ThZr3N [Pmn2_1, no. 31] by DFT-r2SCAN -> formation energy -0.71 eV per atom
FePd3 [I4/mmm, no. 139] by DFT-r2SCAN -> formation energy -0.15 eV per atom [measured: FePd3 (Pm-3m): formation enthalpy -63.99 kJ/mol, or -0.1658 eV/atom (high-temperature direct synthesis calorimetry)]
Ca2ZrO4 [Pbca, no. 61] by DFT-r2SCAN -> formation energy -3.46 eV per atom
Sc16O15 [R-3m, no. 166] by DFT-r2SCAN -> formation energy -3.02 eV per atom
Ti5VC6 [C2/m, no. 12] by DFT (LDA) -> formation energy -0.88 eV per atom
LaIr2B2C [I4/mmm, no. 139] by DFT-r2SCAN -> formation energy -0.64 eV per atom
ZnSn2O5 [Cmcm] by DFT-HSE06 -> formation energy -1.58 eV per atom
CsCuO [Cmcm, no. 63] by DFT-r2SCAN -> formation energy -1.07 eV per atom